Computed values

## FeSe (I4̄m2)
r2SCAN+rVV10 results
volume per atom: 22.1 Å³ per atom
experiment: FeSe (P4/nmm): volume = 19.65 Å³/atom (293 K, diffraction)

## Ga₂ZnO₂ (P2₁/c)
r²SCAN results
ΔHf: -1.38 eV atom⁻¹

## ZnPa₂Si₂(110) slab (P4/mbm)
r²SCAN results
vacuum work function: 3.72 eV

## Ni₃Co₂La (Pmma)
r²SCAN results
volume per atom: 14.4 Å³ per atom

## Co₃NbP₂ (Amm2)
r2SCAN+rVV10 results
volume per atom: 11.6 Å³ per atom

## SnCuV₂ (P2₁/m)
r²SCAN results
volume per atom: 15.1 Å³ per atom

## Mn₃Ni₂O₈ (C2/m)
r²SCAN results
modulus of rigidity: 86 GPa
elastic modulus: 218 GPa

## Ru₂TiO₆ (P4₂/mnm)
r²SCAN results
total magnetic moment per atom: 0.00 Bohr magnetons per atom

## Os₃TiO₈ (Immm)
r²SCAN results
volume per atom: 10.7 Å³ per atom

## SnInSiN₃ (P3m1)
r2SCAN+rVV10 results
total magnetic moment per atom: 0.00 Bohr magnetons per atom

## Nb₃Ca₅O₁₂ (P1̄)
r²SCAN results
K0: 151 GPa

## ReYNSeF₂ (P1)
r2SCAN+rVV10 results
calculated band gap: 0.78 eV

## CdTe (Pm-3n)
r2SCAN+rVV10 results
modulus of rigidity: 7 GPa
elastic modulus: 20 GPa
experiment: CdTe (F-43m): shear modulus = 14.2 GPa; CdTe (cubic, F-43m): Young's modulus = 36.52 GPa

## Cu5Si2S (Cmcm)
r²SCAN results
total magnetic moment per atom: 0.00 Bohr magnetons per atom

## GaMn₂YGe (I4mm)
r²SCAN results
volume per atom: 18.1 Å³ per atom

## Zr3Pt4Sb4 (Pc)
r²SCAN results
ΔHf: -1.01 eV atom⁻¹

## GeRuO₃ (Cm)
r²SCAN results
largest atomic magnetic moment: 0.97 Bohr magnetons
net magnetization: 0.01 T
modulus of the electron spin polarization P(EF): 3 %

## W₆Ge (P4/nmm)
r²SCAN results
ΔHf: 0.04 eV atom⁻¹

## Al₂O₃ (P2₁/c)
r²SCAN results
ΔHf: -3.25 eV atom⁻¹
experiment: Al2O3 (phase not stated): formation enthalpy = -1676 kJ/mol (298.15 K)

## Rb6PbMgSc4S12 (P-1)
HSE results
calculated density: 3.66 g/cm^3
E_hull (compound itself excluded from the hull): 54 meV per atom

## Ir₃VU₂ (P6₃/mmc)
r²SCAN results
calculated density: 17.42 g/cm^3
energy of cohesion: 6.86 eV atom⁻¹
density of states at the Fermi level: 0.969 per eV per atom

## InY₄N₅ (I4/mmm)
r²SCAN results
volume per atom: 14.3 Å³ per atom

## NbSnAlO₆ (P321), treated as non-magnetic
r2SCAN+U+rVV10 results
calculated density: 5.82 g/cm^3

## RuKO₃ (R3̄)
r²SCAN results
calculated density: 4.29 g/cm^3
E_hull (compound itself excluded from the hull): 31 meV per atom
energy of cohesion: 4.53 eV atom⁻¹

## VFeMgO₄ (Imma)
r2SCAN+U results
remark: the magnetic order is undecided
largest atomic magnetic moment: 3.93 Bohr magnetons
net magnetization: 0.47 T

## Co₂ScGe (Fm3̄m)
r²SCAN results
K0: 146 GPa

## GaMn₈Ti₇ (Pm3̄m)
r²SCAN results
K0: 62 GPa

## IrTa₂Si (P4₂/n)
a learned potential, on a structure that the potential relaxed and DFT didn't results
MLIP-relaxed volume (no DFT relaxation): 15.61 Å³ per atom
MLFF formation energy E_form of the MLFF-optimised structure without DFT re-optimisation: -0.624 eV atom⁻¹
MLIP energy above competing phases (MLIP-relaxed structure, no DFT relaxation): 90 meV per atom

## GeIr2O6 (Pnnm)
r²SCAN results
calculated density: 9.93 g/cm^3
E_hull (compound itself excluded from the hull): 65 meV per atom
energy of cohesion: 5.08 eV atom⁻¹
density of states at the Fermi level: 0.25 per eV per atom

## CuInO₅As (P1̄)
r2SCAN+rVV10 results
calculated density: 5.64 g/cm^3
E_hull (compound itself excluded from the hull): 44 meV per atom
energy of cohesion: 4.42 eV atom⁻¹

## VAlBO₄ (P4₁22)
r2SCAN+U results
calculated density: 4.49 g/cm^3
E_hull (compound itself excluded from the hull): 236 meV per atom

## RuNi₃Sb₃ (Cc)
r2SCAN+rVV10 results
calculated density: 9.42 g/cm^3
E_hull (compound itself excluded from the hull): 62 meV per atom
energy of cohesion: 4.43 eV atom⁻¹
density of states at the Fermi level: 0.53 per eV per atom